When trigonal TiPt2SSe5 in P3m1 is calculated with r²SCAN+D3(BJ), the ΔEf is -0.7 eV per atom.

We ran optPBE-vdW on uzonite (As4S5) and found that its average volume per atom is 27 Å3/atom. In the lab, it shows a volume of 25.17 Å³/atom (diffraction).

When Pd2NiSi4 in C2/m (+0.8% uniaxial strain along [100]) is calculated with PBEsol+DMFT, the max. long-lived d moment (PM state) is 0.035 Bohr magnetons, the highest instantaneous on-site magnetic moment of the d electrons is 0.971 Bohr magnetons and the mass enhancement factor is 1.040.

When HP1-SiS2 is calculated with HSE06+D3, the average volume per atom is 24 Å3/atom. Experiment gives SiS2 (I-42d) a volume of 21.34 Å³/atom (diffraction).

We ran r²SCAN+rVV10 on cubic TaTe2 in Pa-3 and found that its average volume per atom is 27 Å3/atom. In experiments on TaTe2 (C2/m), the volume is 26.32 Å³/atom (diffraction).

When TaSb in P213 (on the lattice of ScSb) is calculated with PET-OMat-S (machine-learned potential), the VRH shear modulus G is 9.24 GPa, the modulus of elasticity (Hill average) is 26.40 GPa, the C11 is 69.53 GPa, the C12 is 58.10 GPa, the C44 is 12.74 GPa and the Poisson's ratio (Voigt–Reuss–Hill average) is 0.429.

When Fe8Rh3Pt2Ni3 in Amm2 is calculated with SevenNet-0 (machine-learned potential) (remark: doubtful: it relaxed to a cell whose proportions differ from the given one's by over 8%), the VRH shear modulus G is 34.88 GPa, the modulus of elasticity (Hill average) is 97.10 GPa, the Poisson's ratio (Voigt–Reuss–Hill average) is 0.392, the polycrystalline longitudinal elastic wave velocity vl is 4.293 km/s, the polycrystalline shear wave velocity is 1.810 km/s and the ΘD (elastic) is 259.9 K.

When monoclinic C10H9NO2 in P21 (at p = 2 GPa) is calculated with r²SCAN+D3(BJ), the calculated min. direct gap is 3.074 eV.

When tetragonal TaNbCo4Mo2 in P-4m2 is calculated with r²SCAN (remark: doubtful: a missing or small moment may come from starting with too little spin, or none), the ΔEf is 0.3 eV per atom.

When monoclinic MoWFe2As4 in Pm is calculated with HISS, the calculated band gap Eg is 0.0 eV.

When LiFeSe2 in I-42d is calculated with HSE (remark: not the ground state; doubtful: it includes the strain energy of another functional's geometry), the ΔEf is -0.5 eV per atom.

We ran GGA-PBEsol on monoclinic GeGaF5 in C2/c and found that its median photon energy hν for optical transitions is 8.553 eV.

When S in P21/c (-3.6% uniaxial strain along [001], other dimensions held) is calculated with PET-OMAD-S+D3(BJ) (machine-learned potential), the energy difference ΔE with respect to the unstrained lattice is 2.158 meV/atom and the longitudinal stress in uniaxial tension (+) or compression (−) is -0.952 GPa.

When AlB2-type NbB2 in P6/mmm is calculated with LDA, the optical reflectance for 589 nm light is 71.70 %, the n(589 nm) is 2.088, the imaginary refractive index (589 nm) is 4.470, the n(193 nm) is 2.480 and the imaginary refractive index (193 nm) is 2.159.

We ran HSE06+D3 on C14H20CuF12N2O2 in P2/c (at 1.5 GPa) and found that its density is 2.027 g/cm³, its average nearest-neighbor distance is 1.200 angstrom, its minimum distance from N to its nearest neighbors is 1.016 angstrom, its maximum first-shell bond length around nitrogen is 1.016 angstrom and its (V − V0)/V0 is -9.311 %.

We ran MACE-MPA-0 (machine-learned potential) on orthorhombic Mn5Ni6Si in Immm (remark: without LO-TO splitting) and found that its ω_max(Γ) is 308 cm-1.